Computed values

Q: What does HSE06 give for cation-ordered orthorhombic TiZnN2?
A: The theoretical band-gap energy is 3.59 eV.

Task: estimate the PBEsol+DMFT result for pyrochlore Mo2Y2O7.
Answer: largest screened d-shell local moment in the paramagnetic phase 1.675 μ_B and maximum equal-time d-shell moment 2.146 μ_B

Task: estimate the PET-OMAD-S (machine-learned potential) result for RuV5 [No. 65].
Answer: Hill shear modulus 57.92 GPa, Hill Young's modulus EH 158.4 GPa, highest Γ-point phonon frequency of the simulation cell 302.6 cm^-1, νH 0.367, polycrystalline P-wave velocity 6.022 km/s and vt (polycrystal) 2.756 km/s

Task: estimate the PBEsol result for InZnMg [No. 187].
Answer: bulk modulus B 51 GPa

Task: estimate the HSE06 result for the Br_O defect (next to 1 Sn and 2 Ti) in TiSn2O4 [No. 135] (1 in 16).
Answer: lattice parameter c 6.013 angstrom, average distance from the impurity site to the 3 nearest atoms 2.766 angstrom and relative change in volume per atom 6.119 %

Task: estimate the HSE06 result for NaZnP [P63/mmc].
Answer: theoretical largest energy gap near the Fermi level 1.951 eV and theoretical HOMO-LUMO energy gap ΔEHL 1.951 eV

Q: What does r2SCAN give for the In_Mg defect (site 2 of 2) in Rh4FeZrMg2 [No. 123] (1 in 8)?
A: The substitution energy E_sub is -0.23 eV.

Task: estimate the PBEsol result for La substituting for Hf (4-fold site) in Hf3Ge2 [P4/mbm] (1 in 18).
Answer: substitution energy E_sub 1.88 eV

Q: What does LDA give for HgInAu6Mg4 [No. 10]?
A: The DOS within ~0.4 eV of EF is 0.260 states/eV per atom.

Task: estimate the r2SCAN+D4 result for a 2D sheet of Bi3Sb3S2Te7 [No. 1] (2 layers) (remark: doubtful).
Answer: IP 4.95 eV

Task: estimate the r2SCAN result for the Si_Ga defect (12-fold site) in Ga6Cu4La [No. 187] (1 in 18).
Answer: substitution energy E_sub 0.60 eV

Q: What does r2SCAN give for Al4NiCoRu2 [No. 65]?
A: The volume is 12.4 Å^3/atom.

Task: estimate the HSE06 result for the neutral O_i defect in HfCoF6 [No. 148] (32-atom cell).
Answer: total spin magnetic moment of the cell 14 μ_B and maximum local spin moment 3.081 μ_B

Task: estimate the GW (G0W0 from r2SCAN) result for Hg2TeBr3 [No. 14].
Answer: theoretical largest energy gap near the Fermi level 2.967 eV and theoretical HOMO-LUMO energy gap ΔEHL 2.967 eV
Measurements on it find a band gap of 2.03 eV (optical absorption edge).

Task: estimate the BEEF-vdW result for the Sn_Co defect in CoAgRb2Cl6 [No. 225] (1 in 4) (remark: doubtful: the moment doesn't fit the electron count, so bands are partly filled on this k-mesh).
Answer: theoretical HOMO-LUMO energy gap ΔEHL 0.000 eV

Task: estimate the HISS result for the Al2Ga2N3P (11-20) surface [No. 160] (4.9 Å film) (remark: doubtful: it includes the strain energy of another functional's geometry).
Answer: surface energy σ 1.31 J m⁻²